First-principles data

When C14 Os2Y is calculated with B3LYP, the lattice constant a is 5.298 Å and the unit-cell parameter c is 9.064 Å. When it is measured, a = 5.307, c = 8.79 Å (hexagonal Laves C14, MgZn2-type, 300 K, powder XRD).
We ran r2SCAN+rVV10 on half-Heusler NiHoSb and found that its lattice constant a is 6.260 Å. As measured, it has a = 6.262 Å (diffraction).
When Ag2CrO4 (Pnma) is calculated with DFT-PBEsol, the lattice constant a is 9.912 Å, the cell length b is 6.874 Å and the unit-cell parameter c is 5.489 Å. Experimentally, it has a = 10.063, b = 7.029, c = 5.54 Å (on the paper's own axes).
We ran DFT-PBE on demicheleite-(I) (bismuth sulfoiodide) (remark: it relaxed far from the starting structure) and found that its lattice constant a is 8.853 Å, its cell length b is 4.196 Å and its unit-cell parameter c is 11.349 Å. Experiment gives it a = 8.513, b = 4.176, c = 10.262 Å (powder X-ray diffraction, on the paper's own axes).
We ran revPBE+D3 on chromium(II) orthosilicate (Fddd, orthorhombic) (remark: D3 may have made this false) and found that its lattice constant a is 5.706 Å, its cell length b is 9.424 Å and its unit-cell parameter c is 11.105 Å. Experiment gives Cr2SiO4 (Fddd) a = 5.7, b = 9.585, c = 11.165 Å (diffraction, on the paper's own axes).
When B20 RuGe (P213, cubic) is calculated with rVV10, the lattice constant a is 4.939 Å. Experimentally, it has a = 4.85 Å (cubic).
When AgGaTe2 (I-42d) is calculated with MS2, the lattice constant a is 6.290 Å and the unit-cell parameter c is 12.090 Å. Experimentally, it has a = 6.29, c = 11.95 Å (experiment).
We ran revPBE on In2Ag2GeSe6 (Cc, monoclinic) and found that its lattice constant a is 13.225 Å, its cell length b is 7.807 Å, its unit-cell parameter c is 13.172 Å and its lattice angle β is 108.96 °. In the lab, it shows a = 12.692, b = 7.492, c = 12.644 Å (on the paper's own axes).
We ran AM05 on HfRh3 (Pm-3m) and found that its lattice constant a is 3.886 Å. Experiment gives it a = 3.912 Å (experimental value quoted from earlier work).
We ran DFT-r2SCAN on AgCs2F4 (Cmce, orthorhombic) and found that its lattice constant a is 14.311 Å, its cell length b is 6.449 Å and its unit-cell parameter c is 6.448 Å.
When Bi4Ge3O12 (I-43d) is calculated with DFT-r2SCAN, the lattice constant a is 10.551 Å. As measured, it has a = 10.52 Å.
When Cu2PbO2 (C2/c, monoclinic) is calculated with revPBE, the lattice constant a is 8.349 Å, the cell length b is 8.621 Å, the unit-cell parameter c is 6.118 Å and the lattice angle β is 131.66 °. Measurements on it find a = 8.223, b = 8.289, c = 6.015 Å (diffraction, on the paper's own axes).
We ran B3LYP on B2 thallium bromide and found that its lattice constant a is 4.143 Å. In the lab, TlBr (Pm-3m) shows a = 3.97 Å (cubic).
When Sn2SrSe4 (Fdd2, orthorhombic) is calculated with HSE06+D3 (remark: it relaxed far from the starting structure), the lattice constant a is 20.642 Å, the cell length b is 20.626 Å and the unit-cell parameter c is 14.766 Å. As measured, it has a = 21.892, b = 21.893, c = 13.547 Å (293 K, diffraction, on the paper's own axes).
We ran revPBE+D3 on cadmium indium sulfide (Fd-3m, cubic) and found that its lattice constant a is 10.851 Å. Experiment gives CdIn2S4 (Fd-3m) a = 10.797 Å (spinel).
We ran DFT-r2SCAN on SrBi2Nb2O9 (Cmc21) and found that its lattice constant a is 24.981 Å, its cell length b is 5.573 Å and its unit-cell parameter c is 5.591 Å. In experiments on it, a = 25, b = 5.506, c = 5.506 Å (diffraction, on the paper's own axes).